Computed values

formula; space group; experiment; theory; result
alpha-Sn; #227; "C11 69 GPa (cubic, single crystal), C12 33 GPa (inelastic neutron scattering data), C44 36.2 GPa (inelastic neutron scattering); Sn (I41/amd): Young's modulus 44.3 GPa (298 K); Sn (beta (white tin), I41/amd): Poisson's ratio 0.33; Sn (tetragonal, I41/amd): shear modulus 20.4 GPa (polycrystal)"; GFN1-xTB (tight binding); "shear modulus (Hill average) 17.58 GPa; Young's modulus (Hill average) 47.97 GPa; elastic constant C11 74.61 GPa; elastic constant C12 50.91 GPa; elastic constant C44 22.91 GPa; Poisson's ratio (Hill average) 0.364"
In2Sc3GaN6; Cm; -; MACE-MPA-0 (machine-learned potential); "shear modulus (Hill average) 49.20 GPa; Young's modulus (Hill average) 130.4 GPa; highest zone-centre vibration of the computed cell 604.8 cm⁻¹; Poisson's ratio (Hill average) 0.325; longitudinal speed of sound in a polycrystal 6.196 km/s; transverse speed of sound in a polycrystal 3.154 km/s"
Fe₂Co₄Ni; #12; -; MEAM (force field); "shear modulus (Hill average) 70.67 GPa; Young's modulus (Hill average) 189.7 GPa; Poisson's ratio (Hill average) 0.342; longitudinal speed of sound in a polycrystal 5.883 km/s; transverse speed of sound in a polycrystal 2.883 km/s; elastic Debye temperature 429.2 K"
Au₄CuAgSn₆; #156; -; MACE-MPA-0 (machine-learned potential); "shear modulus (Hill average) 14.99 GPa; Young's modulus (Hill average) 41.81 GPa; highest zone-centre vibration of the computed cell 178.8 cm⁻¹; energy of mixing from Au2CuSn3 and Au2AgSn3 in the P-6m2 structure 0.215 meV/atom; Poisson's ratio (Hill average) 0.395; longitudinal speed of sound in a polycrystal 2.939 km/s"